Calculated properties

1. lead hafnium zirconium oxide (Pb2Hf2ZrO8) [#12], under an applied pressure of 10 GPa: r2SCAN unit-cell parameter a 11.62 Å, unit-cell edge length b 6.318 Å, unit-cell edge length c 5.453 Å, mass per unit volume 8.776 g cm⁻³, mean distance to the closest neighbouring atom 2.092 Å, minimum first-shell coordination distance d_min of O 2.015 Å
2. LaCrO3 [R-3c], -1.5% biaxial strain in the (10-10) plane: mBJ maximum local spin moment 2.630 Bohr magnetons [experiment: unstrained LaCrO3 (Pnma): ordered moment 2.45 μB (for Cr, 4.2 K)]
3. M-carbon (C): PET-MAD-S 1.6 (machine-learned potential) volume per atom 5.9 A^3/atom [experiment: C (Fd-3m): volume 5.67 Å³/atom (diffraction)]
4. Hg3Cd5S7Te [#8]: HSE06 mass per unit volume 5.864 g cm⁻³, mean distance to the closest neighbouring atom 2.569 Å, unit-cell parameter a 14.66 Å, unit-cell edge length b 8.478 Å, unit-cell edge length c 6.907 Å, lattice angle β of the conventional cell 90.00 deg
5. In2AlAs3 [P-3m1]: v2-sregTM calculated electronic band gap 0.00 eV
6. CsInHgSe2 [Cmme]: HSE06 (remark: doubtful: it includes the strain energy of another functional's geometry) E_form -0.51 eV/atom
7. MnFe5PtCo intermetallic [#38], under an applied pressure of 2.5 GPa: PBEsol net spin moment 2.21 μB per atom
8. brookite (TiO2): PBEsol volume per atom 10.7 A^3/atom [experiment: volume 10.72 Å³/atom (diffraction)]